compound, symmetry, system, theory, direction-averaged lattice thermal conductivity at room temperature from the phonon BTE with a machine-learning interatomic potential [W/m·K], "largest principal value of the lattice thermal conductivity tensor at room temperature (machine learning interatomic potential, phonon BTE) [W/m·K]", lowest principal lattice thermal conductivity (LTC) at room temperature from a phonon BTE calculation with a machine learning potential (MLP) [W/m·K], "lattice thermal conductivity anisotropy ratio κ_max/κ_min at room temperature (BTE, machine-learned potential)", orientation-averaged phonon thermal conductivity at room temperature excluding phonon-isotope scattering (BTE with MLIP force constants) [W/m·K], mean ratio of phonon linewidth to phonon frequency at room temperature from the Boltzmann equation with MLIP force constants [%], measured
rhombohedral ZnLaAsO, "R3̄m, no. 166", temperature: 300, Boltzmann equation in PET-OMat (on a structure that the potential relaxed and DFT didn't), 5.00, 6.10, 2.80, 2.20, 5.00, 2.8, -
BaZnAsF, P4/nmm, temperature: 300, "Boltzmann equation in PET-MAD, on a structure that the potential relaxed and DFT didn't", 4.03, 4.76, 2.56, 1.86, 4.05, 2.3, -
orthorhombic BaK₃P₃, "Cmcm, no. 63", temperature: 300, "Boltzmann equation in PET-OMAD, on a structure that the potential relaxed and DFT didn't", 0.65, 0.94, 0.44, 2.13, 0.65, 6.6, -
orthorhombic Sc₂CaS₄, "Pnma, no. 62", temperature: 300, "Boltzmann equation in PET-MAD, on a structure that the potential relaxed and DFT didn't", 3.71, 6.25, 1.96, 3.19, 3.74, 1.4, -
calcite-type ScBO₃, -, temperature: 300, "Boltzmann equation in PET-MAD, on a structure that the potential relaxed and DFT didn't", 16.27, 16.80, 16.01, 1.05, 16.43, 1.2, "thermal conductivity 23 W/(m K) (along c, 300 K, absolute steady-state longitudinal heat flow)"
Pb2Lu2O7, Fd-3m, temperature: 300, "Boltzmann equation in PET-MAD, on a structure that the potential relaxed and DFT didn't", 3.22, 3.22, 3.22, 1.00, 3.22, 4.5, -
orthorhombic CaLiSb, "Pnma, no. 62", temperature: 300, "Boltzmann equation in PET-MAD, on a structure that the potential relaxed and DFT didn't", 3.15, 3.64, 2.36, 1.54, 3.20, 1.7, -